monoclinic HfSn<sub>2</sub>Se<sub>6</sub> (No. 12), atomically thin sheet, N = 2 layers by optB88-vdW -> calculated VBM–CBM gap 0.2 eV
trigonal copper indium diselenide (CuInSe<sub>2</sub>) (No. 156) by PET-MAD-S 1.6 (machine-learned potential) -> volume 25 Å³ per atom [lab value: CuInSe2 (I-42d): volume = 24.30 Å³/atom (293 K, diffraction)]
monoclinic Mo<sub>4</sub>SSe<sub>7</sub> (No. 6), neutral V<sub>Se</sub> (site 2 of 7), 24-atom host supercell, chemical potentials taken from the elemental phases by PET-OMat-S+D3(BJ) (machine-learned potential) -> formation energy E<sub>f</sub> 3.2 eV
CuPt-ordered Ga<sub>2</sub>PAs, (11-20) surface plane, 3.9 Å thick layer by PBEsol -> γ<sub>surf</sub> 0.6 J m-2
orthorhombic dicobalt carbide (Co<sub>2</sub>C) (No. 58), (100) surface plane, 10.8 Å thick layer by WC -> electronic density of states near the Fermi level (within about 0.2 eV) 0.940 states/eV per atom, spin polarisation in the vicinity of the Fermi level -38.69 %, maximum site-projected spin moment 0.920 μ_B
InAlPAs (R3m), neutral In-on-P antisite, 28-atom cell by PW91 (remark: doubtful: the moment doesn't fit the electron count, so bands are partly filled on this k-mesh) -> total magnetic moment per cell 0.694 μ_B, maximum site-projected spin moment 0.175 μ_B
monoclinic ZrSnS<sub>2</sub>Se<sub>2</sub> (No. 6), atomically thin sheet, thickness 1 layer by rev-vdW-DF2 -> ΔE<sub>f</sub> -0.8 eV atom⁻¹
Li2PtSb (F-43m), Bi substituting for Sb, 1 in 8 by PBE -> electronic density of states near the Fermi level (within about 0.4 eV) 0.299 states/eV per atom